First-principles data

rutile-type vanadium(II) fluoride by rev-vdW-DF2 (remark: has imaginary modes; open d shells are described poorly without a U; only collinear orders in a small cell were searched) => net magnetic moment per formula unit 0.00 μB, largest atomic moment 2.65 μB
rhombohedral vanadium triiodide by RPBE//rev-vdW-DF2 (remark: open d shells are described poorly without a U; only collinear orders in a small cell were searched) => net magnetic moment per formula unit 2 μB, largest atomic moment 2.09 μB
VCl3 in R-3 by r2SCAN+rVV10//rev-vdW-DF2 (remark: has imaginary modes; open d shells are described poorly without a U; only collinear orders in a small cell were searched) => net magnetic moment per formula unit 2 μB, largest atomic moment 1.85 μB
triniobium octachloride in P-3m1 by rev-vdW-DF2 (remark: open d shells are described poorly without a U; only collinear orders in a small cell were searched) => net magnetic moment per formula unit 0.00 μB, largest atomic moment 0.23 μB
Ta3O8 in Pmma by rev-vdW-DF2 (remark: open d shells are described poorly without a U; only collinear orders in a small cell were searched) => net magnetic moment per formula unit 0.79 μB, largest atomic moment 0.17 μB
molybdenum oxytrichloride in P21/c by rev-vdW-DF2 (remark: has imaginary modes; open d shells are described poorly without a U; only collinear orders in a small cell were searched) => net magnetic moment per formula unit 0.00 μB, largest atomic moment 0.78 μB
ruthenium(III) bromide in P63/mcm by r2SCAN+rVV10//rev-vdW-DF2 (remark: has imaginary modes; open d shells are described poorly without a U; only collinear orders in a small cell were searched) => net magnetic moment per formula unit 0.25 μB, largest atomic moment 0.16 μB; vs experiment: RuBr3 (BiI3-type honeycomb, R-3): ordered moment 0.74 μB (for Ru, 3 K, neutron powder diffraction)
cobalt(II) iodide in C2/m by RPBE//rev-vdW-DF2 (remark: open d shells are described poorly without a U; only collinear orders in a small cell were searched) => net magnetic moment per formula unit 0.51 μB, largest atomic moment 1.71 μB
C14 TiZn2 in P63/mmc by rev-vdW-DF2 (remark: only collinear orders in a small cell were searched) => net magnetic moment per formula unit 1.14 μB, largest atomic moment 1.01 μB
rutile VO2 in P42/mnm by optB88-vdW//rev-vdW-DF2 (remark: has imaginary modes; open d shells are described poorly without a U; only collinear orders in a small cell were searched) => net magnetic moment per formula unit 1 μB, largest atomic moment 1.00 μB
Sc7Cl12 in R-3 by r2SCAN+rVV10//rev-vdW-DF2 (remark: has imaginary modes; open d shells are described poorly without a U; only collinear orders in a small cell were searched) => net magnetic moment per formula unit 5 μB, largest atomic moment 0.78 μB
Ti3Si in P42/n by r2SCAN+rVV10//rev-vdW-DF2 (remark: only collinear orders in a small cell were searched) => net magnetic moment per formula unit 0.00 μB, largest atomic moment 0.66 μB
tricobalt boride in Pnma by rev-vdW-DF2 (remark: only collinear orders in a small cell were searched) => net magnetic moment per formula unit 3.44 μB, largest atomic moment 1.19 μB; vs experiment: ordered moment 1.116 μB (for Co, saturation magnetization)
cobalt(II) bromide in P-3m1 by optB88-vdW//rev-vdW-DF2 (remark: open d shells are described poorly without a U; only collinear orders in a small cell were searched) => net magnetic moment per formula unit 3 μB, largest atomic moment 2.46 μB; vs experiment: ordered moment 2.8 μB (for Co, neutron diffraction)
cobalt(II) oxide in R3m by RPBE//rev-vdW-DF2 (remark: has imaginary modes; open d shells are described poorly without a U; only collinear orders in a small cell were searched) => net magnetic moment per formula unit 0.00 μB, largest atomic moment 2.23 μB; vs experiment: CoO (NaCl type, Fm-3m): ordered moment 3.8 μB (for Co, extrapolated to 0 K)
NaCl-type rhodium monohydride by r2SCAN+rVV10//rev-vdW-DF2 (remark: only collinear orders in a small cell were searched) => net magnetic moment per formula unit 0.77 μB, largest atomic moment 0.77 μB
C15 ZrZn2 in Fd-3m by r2SCAN+rVV10//rev-vdW-DF2 (remark: only collinear orders in a small cell were searched) => net magnetic moment per formula unit 1.11 μB, largest atomic moment 0.96 μB
nickel oxide in R-3m by rev-vdW-DF2 (remark: open d shells are described poorly without a U; only collinear orders in a small cell were searched) => net magnetic moment per formula unit 0.00 μB, largest atomic moment 1.31 μB; vs experiment: ordered moment 1.8 μB (NaCl type, rhombohedrally distorted, for Ni)
MoBr4 in C2/m by rev-vdW-DF2 (remark: open d shells are described poorly without a U; only collinear orders in a small cell were searched) => net magnetic moment per formula unit 0.10 μB, largest atomic moment 0.09 μB
high-temperature trivanadium pentoxide by r2SCAN+rVV10//rev-vdW-DF2 (remark: open d shells are described poorly without a U; only collinear orders in a small cell were searched) => net magnetic moment per formula unit 5 μB, largest atomic moment 1.69 μB; vs experiment: V3O5 (P2/c): ordered moment 1.05 μB (for V, 1.5 K, neutron powder diffraction)
Co2Si in Pnma by rev-vdW-DF2 (remark: a lower electronic state may exist; only collinear orders in a small cell were searched) => net magnetic moment per formula unit 0.49 μB, largest atomic moment 0.33 μB
α2-trititanium aluminide by r2SCAN+rVV10//rev-vdW-DF2 (remark: only collinear orders in a small cell were searched) => net magnetic moment per formula unit 0.00 μB, largest atomic moment 0.24 μB
zirconium tribromide in P63/mcm by r2SCAN+rVV10//rev-vdW-DF2 (remark: has imaginary modes; open d shells are described poorly without a U; only collinear orders in a small cell were searched) => net magnetic moment per formula unit 0.17 μB, largest atomic moment 0.13 μB
IrF4 in Fdd2 by r2SCAN+rVV10//rev-vdW-DF2 (remark: open d shells are described poorly without a U; only collinear orders in a small cell were searched) => net magnetic moment per formula unit 1 μB, largest atomic moment 0.68 μB